DFT results

compound  symmetry  system  functional  remark  result  measured
SiO2  P6322  under biaxial strain of +2.4% in the (0001) plane  non-SCC DFTB (tight binding)  -  lowest optical phonon at the zone centre (negative if imaginary) -44.11 cm⁻¹  -
Zn2MgO3  R3  at 5 GPa  PBEsol  -  theoretical smallest direct gap 1.503 eV  Zn2MgO3 (alloy, P63mc): band gap = 3.99 eV (film, optical transmission)
SiGe  P-3m1  +1.5% biaxial strain in the (0001) plane  GFN1-xTB (tight binding)  -  volume 23.7 Å³ per atom  -
Sn3Ge4Si3  Cm  under biaxial strain of -0.8% in the (100) plane  GFN1-xTB (tight binding)  -  volume 25.6 Å³ per atom  -
A7 Sb  -  [11-20] axis strained by +2%, remaining dimensions unchanged  PBE  -  energy relative to the unstrained cell 3.196 meV/atom; uniaxial stress, positive in tension 1.626 GPa  -
MoReS4  -  nanosheet  PBEsol  -  work function 4.53 eV  -
WSTe  P-6m2  -  PBE  -  theoretical band gap 0.00 eV  -
Pb2SSe  -  nanosheet, both in-plane lattice constants changed by +0.5%  PBEsol  -  mean distance to the nearest neighbour 2.718 Å; height between the outermost atoms 2.769 Å; shortest distance from Se to its first shell of neighbours 2.772 Å; longest distance from Se to its first shell of neighbours 3.049 Å  -
LiKTe  P4/nmm  -  PBE  -  lowest optical phonon at the zone centre (negative if imaginary) 67.48 cm⁻¹  -
10H-ZnS  P63mc  +3% uniaxial strain along [0001]  PET-MAD-S 1.6 (machine-learned potential)  -  volume 19.9 Å³ per atom  unstrained ZnS (10-layer polytype, P63mc): volume = 19.76 Å³/atom (diffraction)
Ge3N4  P31c  +3.6% uniaxial strain along [0001], other dimensions held  PBEsol  -  mean distance to the nearest neighbour 1.852 Å; shortest distance from Ge to its first shell of neighbours 1.843 Å; longest distance from Ge to its first shell of neighbours 1.880 Å  -
PtZrSn3S7  I4mm  -  PW91  doubtful: it includes the strain energy of another functional's geometry  energy of formation -0.45 eV per atom  -
Ti2La2O7 pyrochlore  -  under biaxial strain of +2% in the (001) plane  PBE  -  mean electron mass 0.93 electron masses  -
ScSb3Se2Te4  -  nanosheet, in-plane uniaxial ε = +2.4%, ⊥ shortest lattice translation  PBE  -  transverse strain in the plane -0.356 %  -
Sn8SSe3Te4  C2/m  -  optB88-vdW  -  volume 31.2 Å³ per atom  -
Ti2ZrN3  Cmcm  -  PET-OMat-S (machine-learned potential)  -  transverse speed of sound in a polycrystal 4.743 km/s; elastic Debye temperature 715.9 K  -